Within GGA-PBEsol, ordered Cd<sub>0.6</sub>Mg<sub>0.4</sub>S<sub>0.8</sub>Te<sub>0.2</sub> in R3m is found to have an atomic volume of 25.7 Å3/atom.
Within HSE06 hybrid DFT, PtHgS2 in P3m1 (remark: doubtful: it relaxed to a cell whose proportions differ from the given one's by over 8%) is found to have an atomic volume of 25.6 Å3/atom.
SrB<sub>2</sub>S<sub>4</sub> in Cccm was studied in r2SCAN meta-GGA, where its atomic volume equals 19.6 Å3/atom. Experiment gives SrB2S4 (R-3) a volume of 21.93 Å³/atom (diffraction).
AgAl2S3I in Cm was studied in GGA-PBEsol, where its atomic volume equals 23.7 Å3/atom.